Simulation summary

Formula	Space group	Functional	Result	experimental value
sodium niobium molybdenum sulfide (Na<sub>2</sub>Nb<sub>2</sub>MoS<sub>6</sub>)	R32, rhombohedral	hybrid DFT (HSE06)	calculated min. direct gap 1.59 eV; calculated SOC-corrected band gap 1.49 eV	-
cesium gold arsenide (CsAu<sub>2</sub>As)	Cmcm, orthorhombic	r2SCAN+rVV10	calculated min. direct gap 1.17 eV; calculated SOC-corrected band gap 1.02 eV	-
potassium sodium iridium nitride (KNa<sub>2</sub>IrN<sub>2</sub>)	Pnnm, orthorhombic	DFT (r2SCAN)	calculated min. direct gap 2.62 eV; calculated SOC-corrected band gap 2.36 eV	-
tungsten molybdenum selenide (WMoSe<sub>4</sub>)	P-6m2, hexagonal	hybrid DFT (HSE06)	calculated min. direct gap 1.64 eV; calculated SOC-corrected band gap 1.29 eV; calculated E<sub>g</sub>^dir (with SOC) 1.30 eV	Mo0.5W0.5Se2 (monolayer, P63/mmc): optical gap = 1.57 eV (monolayer, 300 K, photoluminescence); WMoSe4 (alloy, P63/mmc): smallest direct gap = 1.6 eV (80 K, reflectance)
PbFe<sub>3</sub>P<sub>4</sub>O<sub>14</sub>	P2<sub>1</sub>/c, monoclinic	r2SCAN+U	calculated min. direct gap 3.29 eV; calculated SOC-corrected band gap 2.74 eV	-
Tc<sub>2</sub>ScO<sub>8</sub>Cl	P-3m1, trigonal	hybrid DFT (HSE06)	calculated min. direct gap 3.18 eV; calculated SOC-corrected band gap 2.81 eV	-
cesium copper nickel chloride (Cs<sub>2</sub>CuNiCl<sub>6</sub>)	I4/mmm, tetragonal	hybrid DFT (HSE06)	calculated min. direct gap 2.47 eV	-
silver bismuth oxide (AgBi<sub>3</sub>O<sub>6</sub>)	P2<sub>1</sub>/c, monoclinic	hybrid DFT (HSE06)	calculated min. direct gap 2.31 eV; calculated SOC-corrected band gap 2.17 eV; calculated E<sub>g</sub>^dir (with SOC) 2.24 eV	-
potassium ditungstate	P2<sub>1</sub>/c, monoclinic	hybrid DFT (HSE06)	calculated min. direct gap 4.45 eV; calculated SOC-corrected band gap 3.80 eV; calculated E<sub>g</sub>^dir (with SOC) 4.42 eV	-
barium gallium ruthenium oxide (Ba<sub>2</sub>GaRuO<sub>6</sub>)	Fm-3m, cubic	hybrid DFT (HSE06)	calculated min. direct gap 2.37 eV	-
rubidium yttrium neptunium selenide (Rb<sub>3</sub>Y<sub>2</sub>NpSe<sub>6</sub>)	C2/m, monoclinic	hybrid DFT (HSE06)	calculated min. direct gap 2.19 eV	-
cesium actinium molybdenum oxide (CsAcMo<sub>2</sub>O<sub>7</sub>)	P4/mmm, tetragonal	hybrid DFT (HSE06)	calculated min. direct gap 1.98 eV	-
francium sodium americium fluoride (Fr<sub>2</sub>NaAmF<sub>6</sub>)	Fm-3m, cubic	hybrid DFT (HSE06)	calculated min. direct gap 3.65 eV	-
KCu2SnF8	P-1	hybrid DFT (HSE06)	calculated min. direct gap 0.50 eV	-
Gd(OH)2Br	P21/m	hybrid DFT (HSE06)	calculated min. direct gap 5.30 eV	-
lithium thallium protactinium telluride (LiTlPaTe<sub>3</sub>)	P2<sub>1</sub>/m, monoclinic	r2SCAN+rVV10	calculated min. direct gap 0.69 eV; calculated SOC-corrected band gap 0.50 eV	-
sodium indium titanium sulfide (Na<sub>2</sub>InTiS<sub>4</sub>)	P2/m, monoclinic	hybrid DFT (HSE06)	calculated min. direct gap 1.74 eV	-
PuOCl4	I4/m	hybrid DFT (HSE06)	calculated min. direct gap 1.77 eV	-
potassium iridium fluoride (KIrF<sub>5</sub>)	C2/c, monoclinic	hybrid DFT (HSE06)	calculated min. direct gap 2.50 eV	-
CoMoPoO6	P21212	hybrid DFT (HSE06)	calculated min. direct gap 3.24 eV; calculated SOC-corrected band gap 2.95 eV	-
C<sub>10</sub>H<sub>14</sub>N<sub>2</sub>O<sub>6</sub>S<sub>2</sub>	P2<sub>1</sub>/c, monoclinic	hybrid DFT (HSE06)	calculated min. direct gap 3.74 eV; calculated SOC-corrected band gap 3.74 eV	-
C<sub>14</sub>H<sub>17</sub>F<sub>2</sub>NO<sub>4</sub>	P-1, triclinic	r2SCAN+rVV10	calculated min. direct gap 4.18 eV	-
silver cadmium cobalt fluoride (AgCd<sub>2</sub>CoF<sub>8</sub>)	Cmmm, orthorhombic	hybrid DFT (HSE06)	calculated min. direct gap 0.07 eV	-
Bi<sub>2</sub>TeSI<sub>2</sub>	Pm, monoclinic	hybrid DFT (HSE06)	calculated min. direct gap 2.14 eV; calculated SOC-corrected band gap 0.87 eV; calculated E<sub>g</sub>^dir (with SOC) 1.03 eV	-